Computed values

vdW-DF run on K2PtCl4 [P4/mmm], Se(Cl), 1 out of 16 finished: total spin moment per cell = 1 μB, maximum atom-resolved spin moment = 0.596 μB
DFT (PBE) run on TiW5 [Cmmm], (010) surface plane, 20.2 Å thin film finished: E_surf = 3.17 J/m^2
r2SCAN meta-GGA run on MgFeClI2Br, 2D sheet finished: magnetic moment per atom = 0.67 μ_B/atom
r2SCAN meta-GGA run on Ge3Sn [P3m1] finished: cell volume per atom = 25.8 Å³/atom
revTPSS run on HgS [P63mc], (10-10) surface plane, 3.6 Å thin film finished: VBM depth below vacuum = 5.11 eV; vs experiment: HgS (phase not stated): ionisation energy = 5.9 eV (photoelectric threshold)
PBE+D3(BJ) run on kochkarite (PbBi4Te7), neutral Pb(Bi) (site 1 of 2), 36 atoms/cell finished: average outward displacement of the defect's nearest neighbors = 0.045 Å, largest host-atom relaxation distance = 0.047 Å
DFT (PBEsol) run on Ge2SSe [Pmc21], 2D sheet, 4L finished: electron effective mass m* = 1.90 m_0
HSE06@PBE run on alpha-quartz SiO2 [P3221], (0001) surface plane, 9.1 Å thin film finished: calculated direct band gap = 5.713 eV; vs experiment: bulk SiO2 (P42/mnm): optical gap = 8.75 eV (single crystal, 290 K, optical absorption threshold)